How well do first-principles methods describe thiospinel NiRh2S4?

### Lattice constant a
| source | value | notes |
|---|---|---|
| r2SCAN | 9.664 Å | calculated |
| PBEsol | 9.58 Å | calculated |
| PBE | 9.724 Å | calculated |
| experiment | 9.71 Å | cubic spinel, ceramic, X-ray diffraction |
| experiment | 9.64 Å | spinel, impure sample |